Computed values

Within DFT-PBE, SnGe2 (Pnnm) is found to have a lattice constant a of 6.404 Å, a lattice constant b of 7.246 Å, a lattice constant c of 3.138 Å, a density of 6.020 g/cm³ and a mean distance to the nearest neighbour of 2.648 Å.
Within DFT (r2SCAN), silicon-III is found to have a lattice constant a of 6.643 Å, a density of 2.545 g/cm³ and a mean distance to the nearest neighbour of 2.317 Å. Experimentally, it has a = 6.636 Å (bc8) and a density of 2.559 g/cm³ (Si-III (gamma), cubic, metastable, after pressure release).
Within DFT-PBE, orthorhombic ZnGeN2 (Pna21) (-1.5% biaxial strain in the (100) plane) is found to have a lattice constant a of 5.573 Å, a lattice constant b of 6.402 Å, a lattice constant c of 5.175 Å, a density of 5.972 g/cm³, a mean distance to the nearest neighbour of 1.913 Å and a shortest distance from N to its first shell of neighbours of 1.871 Å. Measurements on ZnGeN2 (Pna21) find a = 5.454, b = 6.441, c = 5.194 Å (diffraction, on the paper's own axes).
the potassium mercury oxide K2HgO2 (I4/mmm) (biaxially strained by -1% in the (110) plane) was studied in DFT-PBEsol, where its lattice constant a equals 3.870 Å, its lattice constant c equals 13.72 Å, its density equals 5.021 g/cm³, its mean distance to the nearest neighbour equals 2.208 Å, its shortest distance from K to its first shell of neighbours equals 2.581 Å and its longest distance from K to its first shell of neighbours equals 2.783 Å. Measurements on unstrained K2HgO2 (I4/mmm) find a = 3.928, c = 13.88 Å (diffraction).